Computed values

Task: estimate the DFT (r2SCAN) result for the ScAgTe2O8(010) surface (space group Cmmm, no. 65) (7.1 Å thick film).
Answer: surface formation energy 0.29 J m⁻²

Task: estimate the OFR2 result for ScHfRhCo (space group F-43m, no. 216).
Answer: density of electronic states g(E) within roughly 0.2 eV on either side of the Fermi level 0.455 states/eV per atom, avg. Fermi velocity v_F 4.762 10⁵ m/s, spin polarisation near the Fermi level 47.47 % and maximum site-projected spin moment 1.185 μ_B

Q: What does r2SCAN+rVV10 give for Hf2TaS4Se2 (space group P3m1, no. 156)?
A: The density of electronic states g(E) within roughly 0.4 eV on either side of the Fermi level is 0.259 states/eV per atom.

Q: What does DFT (LDA) give for the LiBaGaP2(100) surface (space group C2/m, no. 12) (10.8 Å thick film)?
A: The ionization potential is 3.51 eV.

Q: What does r2SCAN+rVV10 give for the WNiSi(001) surface (space group Pnma, no. 62) (13.9 Å thick film)?
A: The electron work function is 4.61 eV.

Q: What does hybrid DFT (HSE06) give for Zn substituting for Si in U4Re7Si6 (space group Im-3m) (1 in 12)?
A: The density of electronic states g(E) within roughly 0.4 eV on either side of the Fermi level is 0.491 states/eV per atom.

Q: What does SevenNet-0+D3(BJ) (machine-learned potential) give for a neutral N vacancy (V_N) (3-fold site) in SrN6 (space group Fddd, no. 70) (N-rich environment, 56 atoms per supercell) (remark: doubtful)?
A: The E_f is -0.47 eV.

Task: estimate the DFT (r2SCAN) result for the (110) surface of FePtCu2 (space group P4mm) (3.8 Å film).
Answer: density of electronic states g(E) within roughly 0.2 eV on either side of the Fermi level 0.583 states/eV per atom, spin polarisation near the Fermi level -48.13 % and maximum site-projected spin moment 3.310 μ_B

Task: estimate the DFT (PBEsol) result for a (110) thin film of ScRu2Bi (with a thickness of about 9 Å) (remark: doubtful).
Answer: density of electronic states g(E) within roughly 0.2 eV on either side of the Fermi level 0.764 states/eV per atom

Q: What does DFT (r2SCAN) give for Cd substituting for Cu in Pt4Cu (space group C2/m) (1 in 6) (remark: doubtful: the average over energy may be far from the value at the Fermi level itself, and can even change the other way)?
A: The density of electronic states g(E) within roughly 0.4 eV on either side of the Fermi level is 1.029 states/eV per atom.

Task: estimate the SOGGA result for a neutral Y vacancy (V_Y) in YMo2Si2C (space group P4/mmm, no. 123) (48-atom cell, chemical potentials of the pure elements) (remark: doubtful: it includes the strain energy of another functional's geometry).
Answer: E_f 5.11 eV

Q: What does DFT (r2SCAN) give for P-site As (As_P) (site 4 of 7) in Al6BP7 (space group R3m, no. 160) (1-in-21 replacement)?
A: The energy of substitution is 0.35 eV.

Task: estimate the hybrid DFT (HSE06) result for the (100) surface of YbFe2Ge2 (space group I4/mmm) (3.9 Å film).
Answer: calculated band gap E_g 0.00 eV
When bulk YbFe2Ge2 (I4/mmm) is measured, the band gap is 0 eV (a metal, no gap).

Q: What does hybrid DFT (HSE06) give for the Y4Ru3Ni(100) surface (space group I4/mmm, no. 139) (9.5 Å thick film)?
A: The calculated band gap E_g is 0.00 eV.

Q: What does PBEsol+DMFT give for Ni-site Co (Co_Ni) in NiSeS (space group P2_13, no. 198) (1-in-8 replacement)?
A: The largest local d moment surviving at long times in the paramagnet is 0.331 μ_B and the largest equal-time local magnetic moment of any d shell is 1.428 μ_B.

Q: What does r2SCAN+rVV10 give for MgCd3SeTe3 (space group R3m, no. 160)?
A: The calculated width of the largest electronic gap close to E_F is 1.260 eV and the calculated energy gap between occupied and unoccupied states is 1.260 eV.

Task: estimate the DFT (LDA) result for Cr-site Y (Y_Cr) in C15 TiCr2 (1-in-16 replacement).
Answer: density of electronic states g(E) within roughly 0.4 eV on either side of the Fermi level 0.875 states/eV per atom

Q: What does DFT (r2SCAN) give for Hf5ScAu8 (space group Amm2, no. 38)?
A: The formation energy from the elements is -0.60 eV/atom.

Q: What does MACE-MPA-0 (machine-learned potential) give for the Ir3Ni(11-20) surface (space group P-6m2, no. 187) (4.0 Å thick film)?
A: The surface formation energy is 2.55 J m⁻².

Q: What does RS-DDH give for Mg substituting for Tl in TlCl (space group Fm-3m) (1 in 16) (remark: doubtful)?
A: The total spin magnetic moment of the cell is 0.000 μ_B and the maximum site-projected spin moment is 0.000 μ_B.

Task: estimate the DFT (PBEsol) result for SrMgNiGa (space group R3m, no. 160).
Answer: K_0 43 GPa

Q: What does DFT (PBEsol) give for LaPtAuAl2 (space group P4/nmm, no. 129)?
A: The lowest q = 0 optical phonon frequency ν_opt (minus sign if imaginary) is 53.28 1/cm.

Q: What does hybrid DFT (HSE06) give for EuFe2Si2 (space group I4/mmm, no. 139)?
A: The calculated band gap E_g is 0.00 eV.

Q: What does hybrid DFT (HSE06) give for the MgCd2STe2(010) surface (space group Imm2, no. 44) (13.2 Å thick film)?
A: The electron affinity χ is 3.74 eV.